Computed values

Q: What does r2SCAN give for NaLiPt<sub>2</sub>Zn<sub>4</sub> in P4/mmm?
A: The atomic volume is 14.5 Å3/atom.

Q: What does r2SCAN give for iron(III) oxide-hydroxide (FeO(OH)) in Pca2<sub>1</sub>?
A: The atomic volume is 7.9 Å3/atom.
In experiments on FeO(OH) (Cmc21), the volume is 9.32 Å³/atom (diffraction).

Task: estimate the PBE result for Nb<sub>5</sub>Ga<sub>4</sub> in P6<sub>3</sub>/mcm.
Answer: atomic volume 16.8 Å3/atom
Measurements on it find a volume of 16.60 Å³/atom (diffraction).

Q: What does r2SCAN give for LaWN3 in Cmcm?
A: The atomic volume is 16.9 Å3/atom.

Q: What does r2SCAN give for LuTl<sub>3</sub> in I4/mmm?
A: The atomic volume is 26.2 Å3/atom.
Experimentally, LuTl3 (Pm-3m) has a volume of 25.18 Å³/atom (diffraction).

Task: estimate the r2SCAN result for Sc<sub>3</sub>PtAu<sub>2</sub>In<sub>3</sub> in P-62m (nonmagnetic calculation).
Answer: atomic volume 20.0 Å3/atom

Q: What does r2SCAN give for LaCo2Ni3 in Cmmm?
A: The atomic volume is 14.4 Å3/atom.

Task: estimate the r²SCAN+U result for Ba2FeTaO6 in Cmmm.
Answer: atomic volume 13.5 Å3/atom

Task: estimate the r²SCAN+rVV10 result for Te<sub>2</sub>S<sub>7</sub> in C2.
Answer: atomic volume 26.6 Å3/atom

Task: estimate the r2SCAN result for strontium yttrium ruthenate (Sr<sub>2</sub>YRuO<sub>6</sub>) in P1.
Answer: atomic volume 13.8 Å3/atom

Q: What does r2SCAN give for Heusler Co2ZrSn in Fm-3m?
A: The atomic volume is 15.3 Å3/atom.
Experimentally, Co2ZrSn (Fm-3m) has a volume of 15.13 Å³/atom (diffraction).

Q: What does PBE give for nickel sulphate (NiSO<sub>4</sub>) in Cmcm?
A: The atomic volume is 11.1 Å3/atom.
In experiments on NiSO4 (Cmcm), the volume is 10.68 Å³/atom (diffraction).

Task: estimate the PBE result for LaAuIn<sub>2</sub> in Cmcm.
Answer: atomic volume 25.2 Å3/atom

Q: What does r2SCAN give for Sr2MnNiSi2 in P4/nmm?
A: The atomic volume is 22.3 Å3/atom.

Task: estimate the r2SCAN result for Pd<sub>2</sub>BeAl in P2<sub>1</sub>.
Answer: atomic volume 13.1 Å3/atom

Task: estimate the r²SCAN+rVV10 result for Y<sub>8</sub>Ge<sub>3</sub>I<sub>8</sub> in R-3m.
Answer: atomic volume 33.4 Å3/atom